Within DFT (PBEsol), Al₄NP₂Sb (#115) (+0.8% biaxial strain in the (110) plane) (remark: without LO-TO splitting) is found to have a highest zone-center phonon frequency of 472 cm⁻¹.
PdAg₄Sn intermetallic (#12) was studied in r2SCAN+rVV10, where its volume equals 17.3 Å³ per atom.
PtS (platinum(II) sulfide) (#84) (+1.5% biaxial strain in the (001) plane, other dimensions held) was studied in DFT (r2SCAN), where its energy relative to the unstrained cell equals 8.210 meV/atom and its mean in-plane stress, positive in tension equals 4.907 GPa.
PdCu₄Sb (palladium copper antimonide) (#216) (+2.25% shear strain between [001] and [110]) was studied in DFT (r2SCAN), where its density of states within about 0.2 eV of the Fermi level equals 0.385 states/eV per atom, its energy relative to the unstrained cell equals 0.950 meV/atom and its shear stress equals 1.008 GPa.
InGaP₂O₈ (#5) was studied in DFT (r2SCAN), where its mean electron effective mass equals 0.60 electron masses.
SrCaZnGa (Amm2) was studied in DFT (r2SCAN), where its formation energy equals -0.34 eV per atom.
BiMoN3 (Pmc21) was studied in hybrid DFT (HSE06), where its density equals 8.138 g/cm³, its mean distance to the nearest neighbour equals 1.907 Å, its lattice constant a equals 3.699 Å, its lattice constant b equals 5.933 Å, its lattice constant c equals 6.452 Å and its mean distance from the Bi site to its 8 nearest neighbours equals 2.683 Å.
Within HSE12s, L10 MnPd (P4/mmm) is found to have a density of states within about 0.4 eV of the Fermi level of 0.298 states/eV per atom and a largest spin moment on one atom of 4.653 μB. In experiments on MnPd (CuAuI type, P4/mmm), the ordered moment is 4.4 μB (for Mn, 298 K, neutron diffraction).
Within DFT (r2SCAN), Al₄C₂SSe (#82) is found to have an elastic constant C13 of 87.90 GPa, an elastic constant C33 of 172.4 GPa, an elastic constant C44 of 100.6 GPa, a Poisson's ratio (Hill average) of 0.244, a longitudinal speed of sound in a polycrystal of 8.149 km/s and a transverse speed of sound in a polycrystal of 4.744 km/s.
Ta₇Pt intermetallic (#139) was studied in EAM (force field) (remark: without LO-TO splitting), where its highest zone-center phonon frequency equals 158 cm⁻¹.
RbTaOI2Br2 (C2) was studied in rVV10, where its bulk modulus equals 22 GPa.
CsPbGaCl₆ (cesium lead gallium chloride) (#149) was studied in DFT (PBEsol), where its elastic constant C33 equals 13.56 GPa, its elastic constant C44 equals 5.77 GPa, its Poisson's ratio (Hill average) equals 0.369, its longitudinal speed of sound in a polycrystal equals 2.436 km/s, its transverse speed of sound in a polycrystal equals 1.109 km/s and its elastic Debye temperature equals 114.5 K.
KRbMg3GeP4 (P2) (-1.2% uniaxial strain along [001]) was studied in hybrid DFT (HSE06), where its lowest optical phonon at the zone centre (negative if imaginary) equals 50.45 cm⁻¹.
CaCu2Te2 (P-3m1) was studied in DFT (PBEsol) (remark: doubtful: the cell is unstable against strain in DFT), where its elastic constant C11 equals 91.58 GPa, its elastic constant C12 equals 47.55 GPa, its elastic constant C13 equals 40.50 GPa, its elastic constant C33 equals 90.25 GPa and its elastic constant C44 equals -55.41 GPa.
ZnCd₂Se₃ (zinc cadmium selenide) (#156) (-3% uniaxial strain along [0001], other dimensions held) was studied in RS-DDH, where its theoretical band gap equals 1.76 eV. Measurements on unstrained ZnCd2Se3 (alloy, P63mc) find a band gap of 1.99 eV (295 K, photoluminescence).
Within DFT (PBEsol), Ta₂NiAl₃ intermetallic (#194) is found to have a bulk modulus of 180 GPa.
Ag3Al (Pm-3m) (on the lattice of Ag3In) was studied in SCAN, where its density of states within about 0.2 eV of the Fermi level equals 0.306 states/eV per atom and its mean Fermi velocity equals 11.82 10⁵ m/s.
Within DFT (r2SCAN), Sc₃GeSe₂ (#71) (-1.5% uniaxial strain along [100]) is found to have a volume of 20.5 Å³ per atom.
Within DFT (PBEsol), AgCu2AsTe4 (I-42m) is found to have a formation energy of 0.02 eV per atom.
KSrHgBi intermetallic (#216) was studied in WC, where its hole mass (harmonic mean over directions) equals 0.397 m_e.
Sn₃Si₂ (tin silicide) (#141) was studied in optB88-vdW, where its theoretical band gap equals 0.00 eV.
Within DFT (PBEsol), MgSc₂Zn intermetallic (#225) is found to have a bulk modulus of 64 GPa.
V₂Se₃Te (#187) (on the lattice of Mo2Se3Te) was studied in DFT-LDA, where its density of states within about 0.4 eV of the Fermi level equals 0.732 states/eV per atom, its spin polarisation near the Fermi level equals -8.52 % and its largest spin moment on one atom equals 0.677 μB.
Within HLE17, ZnAl₂HfO₆ (zinc aluminum hafnium oxide) (#146) is found to have a mean electron effective mass of 0.63 electron masses.